YbNiGe2 (Immm): calculated and measured properties

Volume: lab: 16.98 Å³/atom (293 K, diffraction) | calculated: r2SCAN 17.36 Å³/atom